Computed values

Task: estimate the r2SCAN meta-GGA result for moissanite-6H (SiC) (uniaxial strain ∥ [0001]: -1.5%).
Answer: computed minimum direct band gap 3.568 eV
Experiment gives unstrained SiC (3C, F-43m) a smallest direct gap of 6.0 eV (298 K).

Q: What does HSE03 give for wurtzite ZnS (P63mc) (started as wurtzite)?
A: The computed electronic band gap is 3.31 eV.
In experiments on it, the band gap is 3.89 eV (2H).

Task: estimate the DFT (PBEsol) result for MgZnO2 (R-3m) (+0.75% biaxial strain in the (11-20) plane).
Answer: computed minimum direct band gap 2.769 eV
When MgZnO2 (alloy, P63mc) is measured, the band gap is 4.5 eV (film).

Q: What does GFN1-xTB (tight binding) give for zinc blende SiGe (+1% biaxial strain parallel to (001))?
A: The average volume per atom is 23.4 A^3/atom.